At the DFT-r2SCAN level, Ra4OF6 in No. 137 shows an average volume per atom of 23.7 Å³ per atom.
According to DFT-r2SCAN, Pm2InTe in No. 225 has an average volume per atom of 29.1 Å³ per atom.
At the r²SCAN+U level, SrCo2V2O8 in I41/acd shows an average volume per atom of 12.2 Å³ per atom.
According to DFT-r2SCAN, Tb18YOs35Si36 in No. 5 has an average volume per atom of 16.9 Å³ per atom.
At the DFT-r2SCAN level, NaInO2 in R-3m shows an average volume per atom of 12.4 Å³ per atom.
At the DFT-HSE06 level, Lu2Mo3O12 in No. 60 shows an average volume per atom of 20.3 Å³ per atom.
At the DFT-r2SCAN level, D024 ZrPd3 (without spin polarization) shows an average volume per atom of 16.0 Å³ per atom. Experiment gives ZrPd3 (P63/mmc) a volume of 15.74 Å³/atom (diffraction).
According to DFT-r2SCAN, AgTaP2O6(P2O7) in P212121 has an average volume per atom of 13.5 Å³ per atom. In the lab, it shows a volume of 13.36 Å³/atom (diffraction).
At the r²SCANh level, Hg15Cd17O32 in No. 12 (without spin polarization) shows an average volume per atom of 15.5 Å³ per atom.
At the r²SCAN+rVV10 level, La4Sb3O4 in I4/mmm shows an average volume per atom of 23.3 Å³ per atom.
At the r²SCAN+rVV10 level, La10Sb3Te3 in No. 189 shows an average volume per atom of 32.3 Å³ per atom.
At the r²SCAN0 level, Al2SnO5 in Cmcm shows an average volume per atom of 10.7 Å³ per atom.
According to DFT-r2SCAN, La2NH in No. 166 has an average volume per atom of 18.5 Å³ per atom.
According to DFT-r2SCAN, Au2CdBi in No. 187 has an average volume per atom of 23.6 Å³ per atom.
At the DFT-r2SCAN level, CaYPd8B2 in No. 191 shows an average volume per atom of 15.9 Å³ per atom.
According to DFT-r2SCAN, Ba3Nb2O2(PO4)4 in No. 2 has an average volume per atom of 15.2 Å³ per atom.